B1 CrN
functional: WC
remark: not the ground state
density of electronic states g(E) within roughly 0.2 eV on either side of the Fermi level: 1.200 states/eV per atom
mean magnitude of the group velocity on the Fermi surface: 2.414 10⁵ m/s
spin polarization around the Fermi energy: 58.64 %
largest local magnetic moment (spin contribution): 1.815 μB
measured: ordered moment = 2.4 μB (for Cr, in the orthorhombic phase below the Néel point, by neutron diffraction)

monoclinic SiGe5P8 (Pm, no. 6)
functional: r2SCAN
density: 3.330 g/cc
mean NN distance: 2.298 Å
a: 9.850 Å
unit-cell parameter b: 3.750 Å
cell length c: 9.893 Å
lattice angle β of the conventional cell: 119.3 deg

tetragonal BiLi2AsO6 (P4/m, no. 83)
functional: r2SCAN
remark: doubtful
density of electronic states g(E) within roughly 0.2 eV on either side of the Fermi level: 0.044 states/eV per atom

cubic Co2Hf (Fd-3m, no. 227)
functional: PET-OMat-S (machine-learned potential)
remark: without LO-TO splitting
highest optical phonon frequency at Γ: 308 cm^-1

trigonal Ge2SbAlSe5 (P3m1, no. 156), under biaxial strain of +1.6% in the (0001) plane
functional: rev-vdW-DF2
strain along the (0001) plane normal: -1.453 %

Sr2HfSnO6 (C2/m)
functional: LAK
remark: doubtful
reciprocal of the direction-averaged inverse hole effective mass: 2.063 mₑ

L12 PtFe3, under biaxial strain of +2% in the (001) plane
functional: EAM (force field)
strain energy per atom: -0.339 meV per atom
average in-plane stress (σ_xx + σ_yy)/2 (tensile > 0): -1.310 GPa

BaCaHf2O6 (I-42m), at 4.5 GPa
functional: PBEsol
volume change: -2.656 %

orthorhombic ZnTi3 (Pmm2, no. 25), under biaxial strain of +1.5% in the (001) plane
functional: PBEsol
cell volume per atom: 16.1 A^3/atom

Al6Se5S, two-dimensional structure, in-plane ε_xx = ε_yy = +1%
functional: LDA
calculated band gap: 1.97 eV

ZrP (Fm-3m)
functional: PBEsol
C44: 50.94 GPa
ν_VRH: 0.259
longitudinal acoustic velocity (polycrystalline average): 6.790 km/s
v_t (polycrystal): 3.875 km/s
Θ_D (elastic): 489.9 K

orthorhombic Ga3InP2As2 (Pmm2, no. 25), under biaxial strain of +0.5% in the (001) plane
functional: PBEsol
reciprocal of the direction-averaged inverse hole effective mass: 0.110 mₑ
strain energy per atom: 0.341 meV per atom
average in-plane stress (σ_xx + σ_yy)/2 (tensile > 0): 0.552 GPa

tetragonal SnPbSTe (P4/mmm, no. 123), P = 1.5 GPa
functional: MACE-MPA-0 (machine-learned potential)
cell volume per atom: 29.7 A^3/atom

cubic TiN (Fm-3m, no. 225), in the InN lattice
functional: PBEsol
C44: 117.4 GPa
ν_VRH: 0.117
measured: unstrained TiN (cubic, Fm-3m): Poisson's ratio = 0.19

rhombohedral In3Sc4N7 (R3m, no. 160)
functional: PBE
electron effective mass m*: 0.52 mₑ

monoclinic Mn3Na4K2O6 (C2/c, no. 15)
functional: PBE+U
cell volume per atom: 15.7 A^3/atom

HgTe (F-43m)
functional: PBEsol
density: 7.873 g/cc
mean NN distance: 2.822 Å
a: 6.518 Å
mean bond length between the Te site and its 4 nearest neighbours: 2.822 Å
measured: density = 8.07 g/cm³ (coloradoite, natural mineral, specific gravity), a = 6.453 Å (zincblende, 300 K)

alpha-rhombohedral B, uniaxial strain ε = +0.75% along [1-100]
functional: CHGNet 0.3.0 (machine-learned potential)
lowest optical-branch frequency at the BZ center (negative for an imaginary mode): 276.6 cm^-1

trigonal GaIn3Se4 (P3m1, no. 156), -1.5% strain along the [1-100] axis, no transverse cell relaxation
functional: PBE+D3(BJ)
reciprocal of the direction-averaged inverse hole effective mass: 0.144 mₑ
strain energy per atom: 1.372 meV per atom
stress along the uniaxial loading direction (positive for tension): -1.025 GPa

tetragonal Al2CuNi (P4/mmm, no. 123), under biaxial strain of +1% in the (100) plane, other dimensions fixed
functional: PBEsol
calculated band gap: 0.00 eV

SiGe (R-3m)
functional: GFN1-xTB (tight binding)
shear modulus (VRH average): 38.21 GPa
E_Hill: 98.29 GPa
C11: 133.0 GPa
C12: 50.56 GPa
C13: 45.62 GPa
C33: 139.3 GPa

orthorhombic Nb2ZrPb3O9 (Pmm2, no. 25)
functional: SevenNet-l3i5 (machine-learned potential)
formation enthalpy: -2.08 eV/atom

orthorhombic GaAl2PAs2 (Imm2, no. 44)
functional: PBEsol
reciprocal of the direction-averaged inverse hole effective mass: 0.220 mₑ

rhombohedral Sn2S3O12 (R-3, no. 148), under biaxial strain of -1% in the (0001) plane
functional: HSE06@PBE
calculated band gap: 4.23 eV

AlMn2B2 MAB phase (Cmmm, no. 65)
functional: MACE-MPA-0 (machine-learned potential)
formation enthalpy: -0.51 eV/atom

cubic AuIrTi6 (Pm-3, no. 200)
functional: PBE
density of electronic states g(E) within roughly 0.2 eV on either side of the Fermi level: 1.230 states/eV per atom

tetragonal PdCs2I6 (I4/mmm, no. 139)
functional: PBE
calculated band gap: 0.62 eV

MgZnO2 (P-4m2)
functional: WC
calculated band gap: 1.80 eV
measured: Mg0.5Zn0.5O (alloy): band gap = 4.5 eV (film)

trigonal Mo4SSeTe6 (P3m1, no. 156)
functional: r2SCAN+rVV10
remark: doubtful: the gap is so narrow that the bands may be crossed or inverted
calculated band gap: 0.14 eV

hexagonal GaS, under biaxial strain of -1% in the (0001) plane
functional: MACE-MPA-0+D3(BJ) (machine-learned potential)
remark: without LO-TO splitting
highest optical phonon frequency at Γ: 364 cm^-1
measured: unstrained GaS (layered hexagonal, P63/mmc): highest zone-centre phonon = 359 cm⁻¹ (Raman spectroscopy)

rhombohedral Ti2S3Te (R-3m, no. 166)
functional: PBEsol
formation enthalpy: -1.16 eV/atom

cristobalite-type BPO4 (I-4), -3% biaxial strain in the (001) plane
functional: HSE06@PBE
calculated min. direct gap: 9.672 eV